First-principles data

According to MACE-MPA-0 (machine-learned potential), O$_4$Re$_3$ in R$\bar{3}$m has a volume per atom of 10.4 Å³/atom. According to LAK, cubic cesium lead trifluoride has a volume per atom of 22.5 Å³/atom. Experimentally, it has a volume of 21.77 Å³/atom (diffraction).